Y₆CoBr₁₀ (001) (space group P1̄), t_film = 8.4 Å by PET-OMat-S (machine-learned potential) → surface energy σ 0.05 J/m2
Pt₃PdTe₈ (space group C2/m), neutral Te vacancy defect (site 2 of 3), supercell size: 36 atoms, reference: pure elements by PET-OMAD-S (machine-learned potential) (remark: doubtful: it relaxed to a cell whose proportions differ from the given one's by over 8%) → ΔEf 1.94 eV
Mg₂RuGa₃ (space group R3̄m), substitutional Al impurity at the Ga site, sublattice concentration 1/12 by r2SCAN meta-GGA → ΔE_sub -0.12 eV
Ag₃Al (space group C2/m) by EAM (force field) → cell volume per atom 16.9 A^3/atom
Li₄Al₂GaBSe₈ (space group C2) by HSE06 hybrid DFT → average nearest-neighbor distance around B (CN = 4) 2.084 angstrom, average nearest-neighbor distance around Ga (CN = 4) 2.397 angstrom
Na₃LiCa₂N₂I₂ (space group Fmmm), substitutional K impurity at the Ca site, sublattice concentration 1/6 by GGA-PBEsol → a-axis length 8.987 angstrom, unit-cell edge length b 9.564 angstrom, c-axis length 9.895 angstrom, average bond length at the dopant site (2 nearest neighbors) 2.602 angstrom, per-atom volume change ΔV/V0 1.274 %
MgO₂ (space group Pa3̄), substitutional Cd impurity at the Mg site, sublattice concentration 1/16 by GGA-PBEsol → computed largest spacing between adjacent energy levels near the Fermi level 3.477 eV, computed energy separation between the highest filled and lowest empty states 3.477 eV [experimental value: MgO2 (Pa-3): optical gap = 4.41 eV (nanostructure, UV-Vis absorption)]
MnFePt₂Ni₇ (space group Cm) by v2-sregTM → near-Fermi-level density of states (DOS, window half-width ≈ 0.4 eV) 1.016 states/eV per atom, spin polarization around the Fermi energy -49.36 %, maximum local spin moment 3.416 Bohr magnetons
Ce6CoSn2 (space group P-62m) by GGA-PBEsol (remark: doubtful) → spin polarization around the Fermi energy 11.54 %, maximum local spin moment 0.227 Bohr magnetons
Sr₂Zn₄Ga₃Ge (space group C222), neutral Ga on the Zn site (site 1 of 3), supercell size: 30 atoms, reference: pure elements by r2SCAN meta-GGA → ΔEf -0.35 eV
Sc₄AgZn (110) (space group P4/mmm), t_film = 6.9 Å by HSE06 hybrid DFT (remark: doubtful: it includes the strain energy of another functional's geometry) → surface energy σ 1.14 J/m2
YTi₂Ga₂ (100) (space group I4/mmm), t_film = 8.0 Å by GGA-PBEsol → net spin moment 0.43 μB per atom
Zn2Ga2Al3 (space group C2/m), (100) surface, 11.4 Å film by HSE03 → near-Fermi-level density of states (DOS, window half-width ≈ 0.2 eV) 0.325 states/eV per atom
Y₃Ni₈Ag (space group R3m), substitutional Sc impurity at the Y site (next to 12 Ni and 4 Y), sublattice concentration 1/9 by GGA-PBEsol → near-Fermi-level density of states (DOS, window half-width ≈ 0.4 eV) 0.851 states/eV per atom
MgY₂GeO₆ (112̄0) (space group R3̄), t_film = 5.4 Å by r2SCAN meta-GGA → surface energy σ 1.21 J/m2
Co₂FeIn (space group Immm) by MACE-MPA-0 (machine-learned potential) → bulk modulus B0 170 GPa
LaPt₂B (space group P3₂12), substitutional Ba impurity at the La site, sublattice concentration 1/9 by HSE06 hybrid DFT → ΔE_sub 1.69 eV
NiVO4 (space group C2/c) by PET-OMat-S (machine-learned potential) → cell volume per atom 12.0 A^3/atom
Hg₂Zn₂SeTe₃ (space group P4̄m2), substitutional Sb impurity at the Zn site, sublattice concentration 1/8 by r2SCAN meta-GGA → a-axis length 4.480 angstrom, c-axis length 12.36 angstrom, average bond length at the dopant site (4 nearest neighbors) 2.889 angstrom, per-atom volume change ΔV/V0 2.493 %
MnO (space group R3̄m), substitutional Bi impurity at the Mn site, biaxial ε∥ = -3.6% on (0001), doping level 1/14 by r2SCAN meta-GGA (remark: doubtful: it includes the strain energy of another functional's geometry) → ΔE_sub 5.64 eV
In₄GaAl₂As₇ (space group R3m), neutral Al on the In site (site 4 of 4), calculated in a cell of 42 atoms by r2SCAN meta-GGA → average displacement of first-nearest-neighbor atoms away from the defect site -0.144 angstrom, maximum change in position of a host atom 0.171 angstrom
Nb2SnO6 (space group C2/m) by SevenNet-l3i5 (machine-learned potential) → bulk modulus B0 87 GPa
NdTeCl (001) (space group P4/nmm), t_film = 8.0 Å by PBEsol+SOC → ionization potential (IP) 5.48 eV
Nb₃Mo₃CuAl (space group R3), substitutional Au impurity at the Cu site, sublattice concentration 1/4 by r2SCAN meta-GGA → a-axis length 7.146 angstrom, c-axis length 8.709 angstrom, average bond length at the dopant site (12 nearest neighbors) 2.870 angstrom, per-atom volume change ΔV/V0 0.949 %